Computed values

- zinc blende ZnTe, -0.5% biaxial strain in the (001) plane: LDA mean electron mass 0.09 m_e; vs experiment: unstrained ZnTe (F-43m): electron mass = 0.13 m_e
- cubic copper chloride CuCl (No. 216), on the lattice of CuBr: GLLB-SC mean electron mass 0.32 m_e; vs experiment: unstrained CuCl (cubic (Td), F-43m): electron mass = 0.4 m_e (single crystal)
- cubic KZnF$_{3}$: PBEsol mean electron mass 0.44 m_e
- monoclinic GaAl$_{2}$P$_{2}$As (No. 8): PBEsol (remark: doubtful) mean electron mass 0.33 m_e
- AlBP2 (P3m1), +0.5% biaxial strain in the (11-20) plane: PBE mean electron mass 0.29 m_e
- B1 CaSe, -1% biaxial strain in the (001) plane: PBEsol (remark: doubtful) mean electron mass 0.37 m_e
- rock salt SrSe (No. 225), -2.4% uniaxial strain along [110]: PBEsol (remark: doubtful) mean electron mass 0.37 m_e
- zinc blende BeS, at 6 GPa: PBEsol mean electron mass 0.35 m_e
- cubic Na$_{4}$H$_{3}$Cl (No. 221): rSCAN mean electron mass 0.49 m_e
- tetragonal SnSiO$_{4}$ (No. 82), -3.6% uniaxial strain along [001], other dimensions held: PBEsol mean electron mass 0.58 m_e
- trigonal ZnSiN$_{2}$ (No. 156), at 1.5 GPa: PBEsol mean electron mass 0.24 m_e
- rock salt CsF (No. 225), at 1 GPa: TASK mean electron mass 0.58 m_e
- zinc blende GaAs (No. 216): mBJ+SOC mean electron mass 0.08 m_e; vs experiment: electron mass = 0.07 m_e (zincblende)
- cubic rubidium silver bromide RbAg$_{3}$Br$_{4}$ (No. 221): LDA (remark: doubtful: the gap is so narrow that the bands may be inverted) mean electron mass 0.19 m_e
- zinc-blende InP (F-43m), at 6 GPa: PBEsol mean electron mass 0.07 m_e; vs experiment: InP (F-43m) at ambient pressure: electron mass = 0.077 m_e (at Γ)
- B4 ZnO, +3.6% biaxial strain in the (0001) plane, other dimensions held: r2SCAN mean electron mass 0.18 m_e; vs experiment: unstrained ZnO (P63mc): electron mass = 0.24 mₑ
- Na3Y2LuS6 (C2/m): PBEsol (remark: doubtful) mean electron mass 0.52 m_e
- B1 RbI, at 2 GPa: PBE mean electron mass 0.31 m_e; vs experiment: RbI (Fm-3m) at ambient pressure: electron mass = 0.72 m_e (polaron mass, low temperature, cyclotron resonance)
- cubic lead chloride PbCl$_{2}$ (No. 225), on the lattice of BaCl2: PBEsol mean electron mass 0.50 m_e
- trigonal Al$_{2}$PAs (No. 156), -2.4% biaxial strain in the (11-20) plane: PBEsol mean electron mass 0.32 m_e
- tetragonal TiSi$_{3}$C$_{4}$ (No. 115), +2% biaxial strain in the (001) plane, other dimensions held: PBEsol mean electron mass 0.38 m_e
- rock-salt NaBr (Fm-3m), at 2 GPa: PBEsol mean electron mass 0.30 m_e
- trigonal potassium palladium carbide K$_{2}$PdC$_{2}$ (No. 164), +1.5% uniaxial strain along [0001]: GLLB-SC mean electron mass 0.49 m_e
- zinc blende SiGe, +0.5% biaxial strain in the (001) plane: BLYP (remark: doubtful) mean electron mass 0.14 m_e
- rhombohedral indium aluminum oxide InAlO$_{3}$ (No. 160), +1.2% biaxial strain in the (0001) plane: PBE mean electron mass 0.25 m_e
- tetragonal Al$_{4}$PAsSb$_{2}$ (No. 121): PBEsol mean electron mass 0.17 m_e
- rhombohedral NaPCO (No. 160): PBEsol mean electron mass 1.48 m_e
- β-cristobalite-type GeO$_{2}$ (No. 122): GLLB-SC mean electron mass 0.55 m_e
- vacancy-ordered double perovskite Cs2SnCl6 (Fm-3m), +0.5% biaxial strain in the (001) plane: r2SCAN mean electron mass 0.61 m_e
- MgGeN2 (P3m1): r2SCAN mean electron mass 0.16 m_e
- CdGeN2 (R-3m): PBEsol mean electron mass 0.11 m_e
- 3C-SiC (F-43m), +1.5% biaxial strain in the (110) plane: RPBE mean electron mass 0.30 m_e; vs experiment: unstrained SiC (zincblende, F-43m): electron mass = 0.31 m_e